β-TaNO in P21/c by LDA => volume 10.4 Å³/atom; vs experiment: volume = 10.76 Å³/atom (diffraction)